First-principles data

Q: What does GGA-PBE give for tetragonal FeCo7 in P4/mmm, #123 (+3.38% shear strain between [110] and [001])?
A: The mean distance to the nearest neighbour is 2.445 Å, the shortest distance from Co to its first shell of neighbours is 2.431 Å and the longest distance from Co to its first shell of neighbours is 2.619 Å.

Task: estimate the GGA-PBEsol result for cubic MgPd2In in Fm-3m, #225 (remark: without LO-TO splitting).
Answer: highest zone-center phonon frequency 260 cm⁻¹

Q: What does LAK give for tetragonal MnCoNi6 in P4/mmm, #123?
A: The net magnetic moment is 1.29 μB per atom.

Task: estimate the MEAM (force field) result for orthorhombic NiCu in Fdd2, #43.
Answer: energy relative to the P-6m2 order 1.667 meV/atom

Task: estimate the GGA-PBEsol result for orthorhombic Cu2AuAg in Pmm2, #25.
Answer: longest distance from Ag to its first shell of neighbours 2.776 Å

Q: What does vdW-DF2 give for orthorhombic ordered In0.5Ga0.5Se0.25Te0.75 in Pmm2, #25 (at 3 GPa)?
A: The computed band gap is 0.00 eV.

Task: estimate the GGA-PBEsol result for orthorhombic CrPbO4 in Cmmm, #65 (+0.5% biaxial strain in the (001) plane).
Answer: computed band gap 0.00 eV
Measurements on unstrained CrPbO4 (monazite, monoclinic P21/n, P21/c) find a band gap of 2.3 eV (optical absorption).

Q: What does GGA-PBE give for AlNbC2 in R-3m?
A: The lowest optical phonon at the zone centre (negative if imaginary) is 108.3 cm⁻¹.

Task: estimate the PBEsol+D3(BJ) result for tetragonal ordered Cd0.5Zn0.5Te in P-4m2, #115 (-1.6% uniaxial strain along [001]).
Answer: hole mass (harmonic mean over directions) 0.195 m_e, energy relative to the unstrained cell 0.650 meV/atom and uniaxial stress, positive in tension -0.458 GPa

Task: estimate the GGA-PBE result for rhombohedral ordered Mg0.2Cd0.4Zn0.4S in R3m, #160 (at 2 GPa).
Answer: volume 22.3 Å³ per atom

Task: estimate the GGA-PBEsol result for tetragonal CsAgO in I4/mmm, #139 (-0.75% uniaxial strain along [100]).
Answer: volume 26.2 Å³ per atom
In experiments on unstrained CsAgO (I4/mmm), the volume is 26.96 Å³/atom (diffraction).

Task: estimate the GGA-PBE result for Sr2HfTiO6 in I4/m (remark: doubtful).
Answer: hole mass (harmonic mean over directions) 2.129 m_e

Task: estimate the GGA-PBE result for rhombohedral Ag2Cu3NiSn2 in R3m, #160 (at 1.5 GPa).
Answer: lattice constant a 4.452 Å, lattice constant c 22.19 Å, density 9.187 g/cm³, mean distance to the nearest neighbour 2.643 Å, shortest distance from Sn to its first shell of neighbours 2.690 Å and longest distance from Sn to its first shell of neighbours 3.064 Å

Q: What does GGA-PBE give for cubic Laves phase LuAl2 in Fd-3m, #227 (remark: without LO-TO splitting)?
A: The highest zone-center phonon frequency is 412 cm⁻¹.

Task: estimate the r²SCAN+D3(BJ) result for monoclinic Lu2Si2O7 in P2_1/m, #11.
Answer: volume 12.2 Å³ per atom
In the lab, Lu2Si2O7 (C2/m) shows a volume of 12.51 Å³/atom (293 K, diffraction).

Q: What does PET-MAD-S 1.6 (machine-learned potential) give for GaAlAsSb in R3m (-1% biaxial strain in the (10-10) plane)?
A: The energy relative to the unstrained cell is 1.769 meV/atom and the mean in-plane stress, positive in tension is -1.163 GPa.

Task: estimate the SCAN result for orthorhombic HfSnGe2O8 in Cmmm, #65.
Answer: computed smallest direct gap 2.429 eV

Q: What does GGA-PBEsol give for tetragonal ordered W0.75Mo0.25O3 in P4, #75 (+1% biaxial strain in the (001) plane)?
A: The volume is 13.8 Å³ per atom.

Q: What does r²SCAN give for rhombohedral AgNbS3 in R-3, #148 (R3 order with 38% unlike pairs)?
A: The volume is 20.8 Å³ per atom.

Task: estimate the GGA-PBEsol result for trigonal ordered CuAl0.5Ga0.5O2 in P312, #149.
Answer: density 5.746 g/cm³, mean distance to the nearest neighbour 1.873 Å, lattice constant a 5.038 Å and lattice constant c 11.35 Å

Task: estimate the WC result for hexagonal Zn3InPAs2 in P-6m2, #187.
Answer: density of states within about 0.2 eV of the Fermi level 0.464 states/eV per atom

Task: estimate the PBE+D3(BJ) result for tetragonal RbSrBr2I in P4/mmm, #123 (remark: without LO-TO splitting).
Answer: highest zone-center phonon frequency 180 cm⁻¹

Q: What does PET-OMAD-S (machine-learned potential) give for InGaPSb in R3m (-1% biaxial strain in the (0001) plane)?
A: The lowest optical phonon at the zone centre (negative if imaginary) is 32.30 cm⁻¹.

Task: estimate the SevenNet-0 (machine-learned potential) result for monoclinic ZrTaGe2Si2 in C2, #5 (remark: without LO-TO splitting).
Answer: highest zone-center phonon frequency 285 cm⁻¹